Computed values

[DFT (PBE)] Ni2Cu2Al3In [I4mm]: N(E) within ~0.4 eV of E_F = 0.231 states/eV per atom, ΔH_mix relative to NiCuAl2 (P4/mmm) and NiCuIn2 (P4/mmm) = 30.25 meV per atom
[PBE+D3(BJ)] In3GaSe4 [Pm]: average interlayer spacing = 8.207 Å
[DFT (PBE)] ScHfRu2 [P4/mmm], (110)-oriented surface, 4.6 Å thin film: E_vac − E_F = 4.14 eV
[DFT (PBEsol)] AgTlTe [Pnma], (010) surface, 4.9 Å film: valence band maximum below the vacuum level = 3.76 eV
[HSE06@PBE] rock-salt MgO: calculated energy gap = 6.63 eV; vs experiment: band gap = 7.77 eV (rocksalt, 300 K)
[DFT (PBE)] α-LaC2, (110)-oriented surface, 5.6 Å thin film: N(E) within ~0.2 eV of E_F = 0.344 states/eV per atom
[DFT-LDA] WSiC2 [P3m1], (11-20)-oriented surface, 9.3 Å thin film (remark: doubtful: it includes the strain energy of another functional's geometry): surface energy σ = 2.35 J/m2
[MACE-MPA-0 (machine-learned potential)] Al3GaPAs2Sb [Cm]: V/N = 24.0 Å³/atom
[SevenNet-0 (machine-learned potential)] HfCoNiSi2 [I-4m2]: V/N = 13.5 Å³/atom
[r2SCAN meta-GGA] ThRu2B2 [Fddd], Fe substituting for Ru, 25% Fe: N(E) within ~0.4 eV of E_F = 0.362 states/eV per atom
[DFT (PBEsol)] CsCl-type RhIn [Pm-3m], (110)-oriented surface, 9.0 Å thin film: N(E) within ~0.2 eV of E_F = 0.503 states/eV per atom
[HSE06@PBE] rutile HfO2, (001)-oriented surface, 6.4 Å thin film: electron affinity χ = 1.82 eV; vs experiment: HfO2 (phase not stated): electron affinity = 2.5 eV
[DFT (PBE)] SnGeSe2 [Pmc21], sheet, 2 layers (remark: doubtful): valence band maximum below the vacuum level = 4.83 eV
[DFT (PBE)] GeSi2N4 [P2_1/m], neutral missing silicon atom (site 1 of 2), supercell size: 28 atoms: average outward displacement of the defect's nearest neighbors = 0.115 Å, maximum host-atom displacement = 0.158 Å
[DFT (PBEsol)] Sr2MgB2O6 [C2/m], (100)-oriented surface, 11.8 Å thin film: valence band maximum below the vacuum level = 4.49 eV
[DFT (PBEsol)] InGaAlAs3 [P3m1], (11-20) surface, 6.2 Å film: mean nearest-neighbour (NN) spacing = 2.481 Å, film thickness (nucleus to nucleus) = 4.856 Å, shortest nearest-neighbor distance = 2.437 Å
[PBE0@PBE] Ga5P2As2Sb [Cm]: calculated energy gap = 1.94 eV
[rev-vdW-DF2] Ge2Al2S5 [P-3m1], freestanding sheet, 1-layer: electron affinity χ = 5.50 eV
[DFT (PBE)] SrCoNiAs2 [I-4m2], (100) surface, 6.0 Å film: mean nearest-neighbour (NN) spacing = 2.464 Å, film thickness (nucleus to nucleus) = 4.621 Å, shortest nearest-neighbor distance = 2.215 Å
[HSEsol] In2PO5 [P-1], N substituting for O (site 3 of 5), 1 in 20 (remark: doubtful): calculated width of the largest electronic gap close to E_F = 1.249 eV
[DFT (PBE)] BaFeCoAs2 [I-4m2], substitutional molybdenum on the iron site, 1 in every 5 substituted: lattice parameter a = 3.964 Å, lattice parameter c = 12.88 Å, ⟨d⟩ from the doped site to its 4 NNs = 2.450 Å, volumetric strain based on volume per atom = 2.052 %
[PET-OMat-S (machine-learned potential)] CrB-type YbSi: V/N = 20.6 Å³/atom
[PBE0@PBE] HfZrS3Se [Pm]: calculated smallest valence-to-conduction band gap at the same k-point = 2.338 eV
[DFT (PBEsol)] GaAlAsSb [R3m], substitutional lead on the aluminum site, 1 in every 7 substituted: substitutional energy = 1.30 eV
[PET-MAD-S 1.6 (machine-learned potential)] Mg2Cd2Se3Te [P3m1]: V/N = 29.3 Å³/atom
[DFT-LDA] InGaN2 [P3m1], (11-20)-oriented surface, 8.3 Å thin film: valence band maximum below the vacuum level = 5.68 eV
[DFT (PBE)] YNbO4 [P2/c], (010) surface, 10.8 Å film (remark: doubtful: it includes the strain energy of another functional's geometry): surface energy σ = 1.29 J/m2
[HSE06@PBE] CdZnSSe [P3m1], neutral selenium-on-sulfur antisite, (0001) biaxial strain ε = -1.5% (indexed on the ordered crystal's axes), 36 atoms per cell: calculated width of the largest electronic gap close to E_F = 1.698 eV, calculated E_gap (HOMO-LUMO) = 1.698 eV; vs experiment: Cd0.5Zn0.5S0.5Se0.5 (wurtzite, P63mc): band gap = 2.45 eV (film, 300 K, optical transmission)
[SevenNet-0+D3(BJ) (machine-learned potential)] Hf2ZrTiO8 [I-4]: V/N = 10.9 Å³/atom
[DFT (PBE)] VO2, (100) film, about 9 Å thick: N(E) within ~0.2 eV of E_F = 0.406 states/eV per atom, spin polarization near the Fermi level = 97.94 %, largest local spin magnetic moment μ_spin = 1.001 μB
[SevenNet-l3i5 (machine-learned potential)] YSc4N5 [C2/m], neutral Sc vacancy (site 2 of 2), 30-atom cell, from the pure elements: defect formation enthalpy ΔH_f = 7.95 eV
[PBE+D3(BJ)] Au4N3Br2Cl [C2] (remark: doubtful: it includes the strain energy of another functional's geometry): E_form = 0.82 eV per atom